First-principles data

Li2PbGeS3Se in Cmc21, Cm order with 39% unlike pairs by DFT-PBEsol => orientationally averaged effective hole mass (harmonic average) 0.606 m0, energy relative to the Cm ordering with 50% unlike pairs 0.628 meV/atom
CsCl-type IrAl, +1.5% uniaxial strain along [001], other dimensions held by DFT-HSE06 => calculated energy band gap 0.00 eV
Kr in P63/mmc, at 2 GPa by HSE06+D3 => calculated energy band gap 8.85 eV [observed: Kr (solid, Fm-3m) at ambient pressure: band gap 11.7 eV (20 K, optical absorption)]
coronene (C24H12) by M06-2X => calculated minimum vertical band gap 5.323 eV [observed: C24H12 (P21/c): optical gap 2.8 eV (film, 100 nm, electron energy-loss spectroscopy)]
ZrTiTa2Nb4Ge4 in Pmm2 by DFT-PBEsol => volume 17.0 Å3/atom
MnCuCoAl in F-43m by DFT-PBEsol => ΔH_f -0.17 eV per atom
BaPt2Ge in P63/mmc by DFT-PBEsol => calculated energy band gap 0.00 eV
TaSbRh6 in P4/mmm, -1.2% uniaxial strain along [110] by DFT-PBEsol => volume 14.5 Å3/atom